DFT results

When PbSe2 in I4/mcm is calculated with optPBE-vdW, the average volume per atom is 28 A^3/atom.
We ran GGA-PBEsol on CaAgSb in P6₃mc and found that its modulus of rigidity (Hill average) is 32.41 GPa, its modulus of elasticity (Hill average) is 82.10 GPa, its C11 is 113.7 GPa, its C12 is 59.99 GPa, its C13 is 29.77 GPa and its C33 is 80.26 GPa.
We ran r²SCAN on Ca2FeAgO6 in R-3 and found that its formation enthalpy is -1.7 eV per atom.
When MoSi₅C₆ in P3m1 is calculated with GGA-PBEsol, the incompressibility is 223 GPa.
We ran HSE06+D3(BJ) on TiV₂SnS₈ in P2/m and found that its average volume per atom is 18 A^3/atom.
We ran r²SCAN+SOC on Cd₅SnS₄Se₂ in P-3m1 and found that its average volume per atom is 22 A^3/atom.
When Na₂PbBr₄ in Cmmm is calculated with r²SCAN, the average volume per atom is 32 A^3/atom.
We ran GGA-PBEsol on Ta₂W₃C₂N₃ in P3m1 and found that its formation enthalpy is -0.6 eV per atom.
When HfNi₂P₂ in P-3m1 (lattice fixed to that of TaNi₂P₂) is calculated with GGA-PBEsol, the electronic DOS in a window of about ±0.2 eV centered on the Fermi energy is 0.700 states/eV per atom, the Drude plasma energy ħω_p averaged over directions is 5.606 eV, the ω_p (basal plane) is 5.457 eV, the bare c-axis plasma frequency ω_p,c is 5.891 eV, the directionally averaged resistivity–mean free path product is 7.776 10⁻¹⁶ Ω m² and the resistivity–mean free path product in the basal plane is 8.063 10⁻¹⁶ Ω m².
We ran HSE on γ''-NbNi₃ (uniaxial strain ∥ [001]: +1%) and found that its computed band gap is 0.0 eV.
When Ba₂BeN₂ in I4/mmm (uniaxial strain ∥ [100]: +1.5%) is calculated with r²SCAN, the computed band gap is 1.1 eV.
We ran r²SCAN+D3(BJ) on ZrSe2S6 in C2/m (remark: without LO-TO splitting) and found that its highest phonon wavenumber at q = 0 (without LO–TO splitting) is 348 cm^-1.
When CuPS₃ in P4₂/mnm is calculated with DD-RSH-CAM, the computed band gap is 2.7 eV. Measurements on it find a band gap of 2.2 eV (298 K, UV-vis diffuse reflectance).
When Cd₂Mg₂STeSe₂ in Amm2 is calculated with PET-MAD-S 1.6 (machine-learned potential), the incompressibility is 46 GPa.
When GeP in I4mm (lattice fixed to that of SnP) is calculated with r²SCAN, the average nearest-neighbour interatomic distance is 2.466 Å and the average Ge-site bond length (5 nearest neighbors) is 2.711 Å.
We ran LDA on SrCa₃Ag₆In₂ in Pm (remark: doubtful: it includes the strain energy of another functional's geometry) and found that its energy relative to the composition-weighted average of Sr₂Ag₃In and Ca₂Ag₃In in their Cm forms is 4.310 meV atom⁻¹.
We ran HISS on FeCo₃Pt₂ in P2/m (remark: doubtful: it relaxed to a cell whose proportions differ from the given one's by over 8%) and found that its average volume per atom is 14 A^3/atom.
We ran PET-OMAD-S (machine-learned potential) on ZrGe in Cmcm (remark: without LO-TO splitting) and found that its highest phonon wavenumber at q = 0 (without LO–TO splitting) is 248 cm^-1.
We ran mBEEF on LaGaGe in P6/mmm and found that its electronic DOS in a window of about ±0.2 eV centered on the Fermi energy is 0.303 states/eV per atom.
When Ti4Ni4In2SbP in I-4 is calculated with r²SCAN+rVV10, the directional harmonic mean hole mass ⟨1/m_h*⟩⁻¹ is 0.916 m0.
We ran SCAN on LiHfNO in Pmmn (remark: doubtful) and found that its directional harmonic mean hole mass ⟨1/m_h*⟩⁻¹ is 0.415 m0.
We ran HSE on NiSi₂ in Fm-3m (+3.6% biaxial strain in (111), no Poisson relaxation) (remark: without LO-TO splitting) and found that its highest phonon wavenumber at q = 0 (without LO–TO splitting) is 310 cm^-1.
We ran PET-OMat-S (machine-learned potential) on Gd₃PdRh₅In₃ in Imm2 (remark: doubtful: the cell is unstable against strain in DFT) and found that its incompressibility is 117 GPa.
When SrMoF₆ in P312 is calculated with BEEF-vdW, the formation enthalpy is -3.1 eV per atom.